First-principles data

formula; space group; system; experiment; theory; remark; result
monoclinic zirconium dioxide; P2₁/c; neutral native Zr interstitial, 24-atom cell, O-rich growth conditions; -; r2SCAN+D3(BJ)-ATM; -; defect formation energy 15.67 eV
2H-molybdenum ditelluride; -; -; band gap 1.0 eV (2H); DFT-LDA; -; "theoretical widest gap near the Fermi level 0.684 eV; theoretical gap between filled and empty levels 0.684 eV"
CoWP; Pnma; (001) surface, 10.0 Å film; -; DFT (PBEsol); -; density of states within about 0.2 eV of the Fermi level 0.652 states/eV per atom
Al₄CdZnO₈; F4̄3m; neutral Cd-on-Al antisite, supercell size: 28 atoms; -; DFT (PBEsol); -; theoretical gap between filled and empty levels 0.000 eV
zirconium titanate (ZrTiO₄); Pc; (010) facet, 5.0 Å slab; -; DFT (PBEsol); -; ionization potential 7.70 eV
SnHfS₂Se₂; -; two-dimensional structure; -; r2SCAN meta-GGA; doubtful; density of states within about 0.4 eV of the Fermi level 0.072 states/eV per atom
Ni₂Co₂V₄Si₃Ge; Fmm2; -; -; r2SCAN meta-GGA; doubtful: it includes the strain energy of another functional's geometry; energy of mixing from V2CoNiSi2 and V2CoNiGe2 in the P-4m2 structure -1.291 meV/atom
Al₆Sb₂PAs₃; Cm; -; -; DFT (PBE); -; "mean distance from P to its 4 nearest neighbours 2.404 Å; mean distance from Sb to its 4 nearest neighbours 2.645 Å"
Cd₂SrSb₂; P3̄m1; (112̄0) facet, 4.8 Å slab; -; DFT (PBEsol); -; ionization potential 4.41 eV
Ag3Cd3Sn2; Pmm2; Ga substituting for Sn (12-fold site), 12.5% Ga; -; DFT (PBEsol); -; density of states within about 0.4 eV of the Fermi level 0.318 states/eV per atom
Ga₈CuY₂; Cmmm; Ge-for-Ga substitution (site 2 of 3), substitution level 1/24; -; r2SCAN meta-GGA; -; "lattice constant a 6.066 Å; lattice constant b 6.096 Å; lattice constant c 10.91 Å; mean distance from the doped site to its 12 nearest neighbours 3.039 Å; change in volume per atom 0.241 %"
Bi₄S₃Te₃; Cm; -; -; DFT (PBEsol); doubtful; mean electron mass 0.40 electron masses
WC-type vanadium nitride; P6̄m2; (112̄0) facet, 4.1 Å slab; -; DFT (PBE); doubtful: it includes the strain energy of another functional's geometry; surface energy 3.28 J/m²
SnAuCu; I4/mmm; (001) facet, 13.0 Å slab; -; DFT (PBEsol); -; theoretical band gap 0.00 eV
orthorhombic germanium selenide; -; two-dimensional structure, number of layers: 3; GeSe (orthorhombic (GeS-type, Pnma)): ionisation energy 5.47 eV (photoemission); DFT-LDA; -; ionization potential 4.75 eV
NiCuAl3; P-3m1; -; -; r2SCAN meta-GGA; -; "lattice constant a 4.061 Å; lattice constant c 9.781 Å; density 4.829 g/cm³; mean distance to the nearest neighbour 2.407 Å; shortest distance between two atoms 2.369 Å"